{"compound": "half-Heusler YNiBi", "space_group": "F-43m", "system": "compare: mixture", "method": "LDA", "calculated band gap in LDA [eV]": 0.21}
{"compound": "AgGaS₂", "space_group": "C222, orthorhombic", "method": "r2SCAN", "volume [Å³/atom]": 21.5, "experimental value": "AgGaS2 (I-42d): volume 21.15 Å³/atom (diffraction)"}
{"compound": "SrLaAgBr₆", "space_group": "P6̄, hexagonal", "method": "r2SCAN", "density [g/cm³]": 5.17, "energy above competing phases [meV/atom]": 17, "cohesive energy [eV/atom]": 3.76}
{"compound": "CrSiSe₃", "space_group": "R3̄, rhombohedral", "method": "r2SCAN+rVV10", "energy of formation [eV/atom]": -0.67}
{"compound": "Nb6GaTe", "space_group": "Pm-3", "method": "r2SCAN", "net moment [μB/atom]": 0.00}
{"compound": "Ba₃H₄S₅", "space_group": "P3̄m1, trigonal", "method": "derived from a calculation of effective masses (r2SCAN on HSE06+D3's structure, without spin-orbit coupling)", "mean hole mass within the layers in r2SCAN [mₑ]": 1.95}
{"compound": "K₂LiCaAu", "space_group": "P2₁/m, monoclinic", "method": "r2SCAN", "volume [Å³/atom]": 41.8}
{"compound": "Mg(IO₃)₂", "space_group": "P3, trigonal", "method": "HSE06", "calculated band gap [eV]": 4.84}
{"compound": "PdAsS", "space_group": "P2₁3, cubic", "method": "PBEsol", "energy of formation [eV/atom]": -0.43}
{"compound": "BaCu₂SnS₄", "space_group": "P3₁21, trigonal", "method": "r2SCAN", "density [g/cm³]": 4.58, "energy above competing phases [meV/atom]": -14, "cohesive energy [eV/atom]": 4.08, "experimental value": "BaCu2SnS4 (trigonal, P31): density 4.616 g/cm³ (single crystal, calculated from X-ray cell)"}
{"compound": "Cu3Sb", "space_group": "I4/mmm", "method": "r2SCAN", "energy of formation [eV/atom]": 0.10, "experimental value": "Cu3Sb (phase not stated): formation enthalpy -2.5 kcal/mol (298 K)"}
{"compound": "LuScPtAu", "space_group": "F4̄3m, cubic", "method": "r2SCAN", "width of the hyperbolic range of photon energy [eV]": 0.00, "chroma C*": 24, "lightness L*": 73, "redness a*": 6, "yellowness b*": 23, "least plasma energy over polarisations [eV]": 6.25}
{"compound": "LuNiCd7", "space_group": "Cmcm", "method": "PBEsol, at 300 K with vibrations", "volume at 300 K with vibrations by PBEsol [Å³ per atom]": 20.12}
{"compound": "Sm₂ThAlC", "space_group": "P4₂/mmc, tetragonal", "method": "r2SCAN", "remark": "4f moments left out", "net moment [μB/atom]": 0.00}
{"compound": "Cs2LiAlF6", "space_group": "Fm-3m", "method": "the Bethe-Salpeter equation for an X-ray absorption spectrum (on r2SCAN's bands)", "cross-section at the first peak of the Li K edge by the Bethe-Salpeter equation [Mb]": 32.9}
{"compound": "YPt2", "space_group": "Cmcm", "method": "r2SCAN", "energy of formation [eV/atom]": -1.23}